First-principles data

Crystal  Symmetry  Case  Theory  Calculated band gap [eV]  experiment
SrCuSeF  P4/nmm, no. 129  cell parameters taken from SrCuSF  HSE06  2.92  SrCuSeF (P4/nmm): band gap 2.8 eV (film, UV-vis-NIR optical transmission)